Compound & Space group & Theory & Result & experiment \\
\hline
MgCu$_{2}$GeSe$_{4}$ & Pmn2$_{1}$ & HSE06 hybrid DFT & computed direct gap E$_{g}$^dir 1.33 eV & - \\
Mo$_{8}$Ba$_{24}$O$_{47}$S & P1 & HSEsol & computed direct gap E$_{g}$^dir 3.03 eV; computed fundamental gap including spin–orbit effects 2.96 eV; density 6.28 g/cc; decomposition energy (negative if stable) 22 meV per atom & - \\
Si$_{2}$As$_{2}$O$_{7}$ & P$\bar{1}$ & HSE06 hybrid DFT & computed direct gap E$_{g}$^dir 5.45 eV & - \\
Mg$_{6}$Th$_{4}$SrK$_{2}$P$_{6}$N$_{4}$S & I4/mmm & HSE06 hybrid DFT & computed direct gap E$_{g}$^dir 1.25 eV & - \\
CsNbWO5F2 & P1 & HSE06 hybrid DFT & computed direct gap E$_{g}$^dir 4.32 eV & - \\
InAlP2 & Pmc21 & r2SCAN meta-GGA & computed direct gap E$_{g}$^dir 2.06 eV & Al0.5In0.5P (alloy, F-43m): smallest direct gap 2.69 eV (film, 5 K) \\
Cr$_{3}$In$_{2}$O$_{12}$ & Ia$\bar{3}$d & HSE06 hybrid DFT & computed direct gap E$_{g}$^dir 3.68 eV & - \\
InSb$_{3}$O$_{6}$ & P$\bar{1}$ & HSE06 hybrid DFT & computed direct gap E$_{g}$^dir 3.41 eV; density 4.75 g/cc & - \\
HfTe$_{4}$ & P2$_{1}$/m & HSE06 hybrid DFT & computed direct gap E$_{g}$^dir 0.74 eV; computed fundamental gap including spin–orbit effects 0.41 eV & - \\
indium phosphate & I4$_{1}$/amd & HSE06 hybrid DFT & computed direct gap E$_{g}$^dir 5.14 eV; computed fundamental gap including spin–orbit effects 5.14 eV & InPO4 (orthorhombic, Cmcm): band gap 4.5 eV \\
Ga2HfTeSe3 & P3m1 & HSE06 hybrid DFT & computed direct gap E$_{g}$^dir 1.44 eV; computed fundamental gap including spin–orbit effects 0.31 eV & - \\
GaBa$_{3}$Te$_{4}$Cl & I4/mcm & HSE06 hybrid DFT & computed direct gap E$_{g}$^dir 2.15 eV & - \\